DFT results

With r2SCAN, we obtain for thortveitite-type Sc₂Si₂O₇ an enthalpy of formation of -3.44 eV per atom.
With r²SCAN+rVV10 with HSE06 band edges, we obtain for a cubic TiW (100) [bcc (100)]/trigonal Te (101̄0) stack (remark: this method failed a lab check: a barrier's change between two metals on one substrate) an electron barrier height of 0.270 eV and a hole barrier height of 0.142 eV.
With r²SCAN+rVV10, we obtain for Pm-3n Mo3Ge(100) on Fm-3m PbS(100) a minimum atom–atom distance between film and substrate of 2.39 Å and an interface dipole barrier of 0.0574 eV.
With r²SCAN+rVV10, we obtain for I4/mmm La2O2Te(102) on Fm-3m CaS(100) a work of separation of 0.795 J m-2, a minimum atom–atom distance between film and substrate of 2.33 Å and an interface dipole barrier of -0.365 eV.
Calculations on a rhombohedral As (0001)/monoclinic AlNbO₄ (201̄) stack with r²SCAN+rVV10 with HSE06 band edges (remark: this method failed a lab check: a barrier's change between two metals on one substrate) yield an electron barrier height of 2.65 eV and a hole barrier height of 2.46 eV.
Calculations on a rhombohedral KTbS₂ (101̄4)/X₁-La₂SiO₅ (010) stack with r²SCAN+rVV10 yield a work of separation of 0.765 J m-2, a minimum atom–atom distance between film and substrate of 2.17 Å and an interface dipole barrier of 0.302 eV.
With r²SCAN+rVV10 with HSE06 band edges, we obtain for F-43m GaSb(110) on R-3m CuInO2(01-12) a valence band lineup (GaSb measured from CuInO₂) of 1.46 eV and a conduction band lineup (GaSb measured from CuInO₂) of 0.390 eV.
Calculations on a hexagonal Nb₂AlC (0001)/tetragonal InGaAs₂ (100) [zincblende (110)] stack with r²SCAN+rVV10 with HSE06 band edges (remark: this method failed a lab check: a barrier's change between two metals on one substrate) yield an electron barrier height of -0.248 eV and a hole barrier height of 0.807 eV.
Calculations on a bilayer with MgCl₂ on top of PtSeS with r²SCAN+rVV10 yield an interlayer binding energy of 10.8 meV/Å^2, an interlayer distance of 3.35 Å and an interfacial dipole step ΔV of -0.125 eV.
With r²SCAN+rVV10 with HSE06 band edges, we obtain for Fm-3m Xe(100) on I4/mmm Ca4Bi2O(001) a valence band lineup (Xe measured from Ca₄Bi₂O) of -4.76 eV and a conduction band lineup (Xe measured from Ca₄Bi₂O) of 1.29 eV.
With r2SCAN, we obtain for Ruddlesden-Popper Ba₂ZrO₄ (I4/mmm) a volume per atom of 16.9 Å^3/atom. In experiments on Ba2ZrO4 (I4/mmm), the volume is 17.16 Å³/atom (diffraction).
Calculations on a cubic Co₂MnSi (110)/tetragonal ZnSnP₂ (110) stack with r²SCAN+rVV10 with HSE06 band edges (remark: this method failed a lab check: a barrier's change between two metals on one substrate) yield an electron barrier height of 0.532 eV and a hole barrier height of 1.19 eV.